First-principles data

Compound & Space group & System & Theory & Calculated direct gap Eg,dir [eV] & observed \\
\hline
Nowotny–Juza lithium zinc phosphide & - & -0.5% uniaxial strain along [001] & LDA & 1.758 & - \\
KMgH3 (potassium magnesium hydride) & Pm-3m & -1.5% uniaxial strain along [111] & HSE06 & 5.930 & - \\
MgO & Fm-3m & +2.4% biaxial strain in the (001) plane, other dimensions held & WC & 4.199 & unstrained MgO (NaCl type, Fm-3m): band gap = 8.0 eV \\
rutile tin dioxide & - & +3% biaxial strain in the (001) plane & GW (G₀W₀@PBE) & 2.081 & unstrained SnO2 (P42/mnm): band gap = 3.47 eV (298 K) \\
anatase TiO2 & I41/amd & +4.5% biaxial strain in the (110) plane & WC & 2.202 & unstrained TiO2 (anatase, I41/amd): smallest direct gap = 3.98 eV (experiment quoted from earlier work) \\
normal spinel magnesium aluminate & - & - & LAK & 6.391 & - \\
CdZnTe2 & P3m1 & on the lattice of HgZnTe2 & LDA & 0.723 & - \\
Zn4S3Se & P-43m & - & PBEsol & 1.789 & - \\
cubic BaCl2 & Fm-3m & at 4 GPa & HSE06 & 6.968 & - \\
gallium aluminum nitride (GaAlN2) & R-3m & - & GW (G₀W₀@PBE) & 4.207 & - \\
rock-salt barium sulfide & Fm-3m & -1% biaxial strain in the (001) plane & PBE & 2.201 & unstrained BaS (NaCl structure, Fm-3m): smallest direct gap = 3.94 eV (2 K, at X) \\
HfSiC2 & R3m & +0.5% biaxial strain in the (0001) plane & HSE06@PBE & 2.136 & - \\
cubic sodium sulfide & - & - & GW (G₀W₀@PBE) & 4.265 & - \\
InAl2As3 & Imm2 & on the lattice of GaAl2As3 & HSE06@PBE & 2.060 & - \\
B3 aluminum arsenide & - & at 3 GPa & PBE & 2.101 & AlAs (cubic, F-43m) at ambient pressure: smallest direct gap = 2.95 eV \\
hafnium nickel tin half-Heusler & - & - & vdW-DF-cx & 1.113 & - \\